| Formula | Space group | System | Theory | Remark | net spin moment [μB/atom] | experiment |
|---|---|---|---|---|---|---|
| VTe₄ | #125 | - | rVV10 | - | 0.2 | - |
| Na₂US₃ | #12 | (010) surface, 11.9 Å thin film | r2SCAN meta-GGA | - | 0.3 | - |
| BaVNiP₂ | #119 | - | HSE06 hybrid DFT | - | 0.2 | - |
| NbMoHfTiO₈ | #3 | - | LAK | - | 0.2 | - |
| MnNiF₆ | #148 | (112̄0) surface, 4.9 Å thin film | r²SCAN+rVV10 | - | 0.6 | - |
| CaFe₂Si₂ | #139 | - | rMS-RPBEl | - | 0.7 | - |
| VOF | #92 | (001) surface, 7.6 Å thin film | HSE12 | - | 0.7 | - |
| RbCeSe₂ | #166 | (112̄0) surface, 4.3 Å thin film | r2SCAN meta-GGA | doubtful: the cell isn't fully relaxed | 0.2 | - |
| Fe₃Ge | #221 | - | LDA (VWN) | - | 1.6 | net moment 1.65 μB/atom (by magnetisation measurements) |
| Y2CoZn | P4/mmm | (110) surface, 9.6 Å film | r2SCAN meta-GGA | - | 0.1 | - |
| EuCd2Sb2 | P-3m1 | - | HSE06 hybrid DFT | - | 1.4 | saturation moment per atom 1.4 μB (trigonal, single crystal, in a saturating field, 2 K, isothermal magnetisation) |
| Rh4CoAl5 | P4/mmm | (110) surface, 8.3 Å film | r2SCAN meta-GGA | - | 0.0 | - |